| Formula | Space group | Case | Method | Remark | Result | experiment |
|---|---|---|---|---|---|---|
| GaAl2P3 | Imm2 | neutral H interstitial, 30-atom cell | DFT-PBE | - | calculated widest gap near the Fermi level 1.234 eV; calculated gap between filled and empty levels 0.000 eV | - |
| monoclinic Re1 S4 W1 | Cm | - | PBE+D3(BJ) | - | calculated band gap 0.00 eV | - |
| InAlAsSb | Pm | - | DFT-r2SCAN | - | elastic Debye temperature 269.0 K | - |
| tetragonal Al2 Ga3 In1 N6 | P-4m2 | C dopant on a N site (C_N) (site 3 of 3), 16.7% C doping | DFT-PBEsol | doubtful | net spin moment of the cell 0.471 μB; largest spin moment on one atom 0.205 μB | - |
| AlB2-type VB2 | P6/mmm | - | DFT-PBEsol | - | density of states within about 0.4 eV of the Fermi level 0.406 states/eV per atom | - |
| trigonal ordered Sc0.5Ga0.5N | P3m1 | (11-20) face, d_slab = 10.2 Å | DFT-PBEsol | - | calculated smallest direct gap 1.936 eV | - |
| 3R-TaS2 | - | sheet, 1 ML | DFT (LDA) | - | work function 6.15 eV | TaS2 (P63/mmc): work function = 5.6 eV |
| trigonal C6 Si5 Sn1 | P3m1 | Al dopant on a Sn site (Al_Sn), substituted fraction x = 1/4 | DFT-PBEsol | - | lattice constant a 3.137 Å; lattice constant c 15.55 Å; mean distance from the doped site to its 4 nearest neighbours 1.967 Å; change in volume per atom -1.600 % | - |
| rutile SnO2 | P42/mnm | neutral Sn vacancy, 24-atom cell | DFT-PBEsol | doubtful: the moment doesn't fit the electron count, so bands are partly filled on this k-mesh | net spin moment of the cell 2.679 μB; largest spin moment on one atom 0.385 μB | - |
| In3Te4 | Fd-3m | - | r2SCAN+D3(BJ)-ATM | - | density of states within about 0.4 eV of the Fermi level 0.327 states/eV per atom | - |
| MgSiO3 ilmenite | - | (11-20) face, d_slab = 4.7 Å | HSEsol | - | electron affinity 2.23 eV | - |
| trigonal Mo1 N3 Ta1 W1 | P3m1 | neutral vacancy on the Mo sublattice (V_Mo), 24-atom simulation cell, with respect to the elemental phases | MACE-MPA-0 (machine-learned potential) | - | defect formation energy 0.76 eV | - |
| scheelite-type ZrSiO4 | - | (001) face, d_slab = 8.0 Å | PBE+rVV10L | doubtful: it includes the strain energy of another functional's geometry | surface energy 1.14 J/m2 | - |
| orthorhombic Hf1 N1 Zr1 | Pmn2_1 | (100) face, d_slab = 8.2 Å | SevenNet-l3i5 (machine-learned potential) | - | surface energy 1.32 J/m2 | - |
| Si3C2Ge | Imm2 | (100) surface, 9.4 Å film | DFT-PBE | doubtful: it includes the strain energy of another functional's geometry | surface energy 1.29 J/m2 | - |
| tetragonal In1 N3 Y2 | I4/mmm | neutral antisite Y on the In sublattice (Y_In), 30 atoms per supercell | DFT-PBEsol | - | calculated widest gap near the Fermi level 0.594 eV; calculated gap between filled and empty levels 0.594 eV | - |